Calculated properties

| crystal | symmetry | case | functional | remark | highest phonon wavenumber at q = 0 (without LO–TO splitting) [cm^-1] | experiment |
|---|---|---|---|---|---|---|
| fluorite-type PtGa2 | Fm-3m, cubic | +2% uniaxial strain along [001] | r2SCAN | without LO-TO splitting | 170 | - |
| Zr2TiS3H3Br3 | Cm, monoclinic | - | r2SCAN+D3(BJ) | without LO-TO splitting | 1329 | - |
| Cu2Ga2Se3S | C2 | at 3 GPa | r2SCAN | without LO-TO splitting | 348 | - |
| B-Ta2O5 | - | -0.5% biaxial strain in the (001) plane | PBEsol | without LO-TO splitting | 946 | - |
| Ti2VSi3 | Amm2 | at 4 GPa | PET-OMat-S (machine-learned potential) | without LO-TO splitting | 407 | - |
| intermetallic TiMoNiAl | F-43m, cubic | - | PET-OMat-S (machine-learned potential) | without LO-TO splitting | 307 | - |
| intermetallic ScHfSn | P4/nmm, tetragonal | - | HSE06 | without LO-TO splitting | 201 | - |
| Li2ZnAsS4 | I-42m, tetragonal | - | PET-OMAD-S (machine-learned potential) | without LO-TO splitting | 383 | - |
| intermetallic MgPd2Cd3 | P6/mmm, hexagonal | on the lattice of MgPd2Zn3 | PET-OMat-S (machine-learned potential) | without LO-TO splitting | 359 | - |
| titanium ruthenium germanide TiRu2Ge | Fm-3m, cubic | +1.8% shear strain between [110] and [001] | HSE06 | without LO-TO splitting | 271 | - |
| intermetallic AlScZr2 | P4mm, tetragonal | - | PBEsol | without LO-TO splitting | 277 | - |
| magnesium iron hydride Mg2FeH6 | Fm-3m, cubic | at 20 GPa | PET-OMAD-S (machine-learned potential) | without LO-TO splitting | 2061 | Mg2FeH6 (Fm-3m) at ambient pressure: highest zone-centre phonon = 1873 cm⁻¹ (Raman and inelastic neutron scattering) |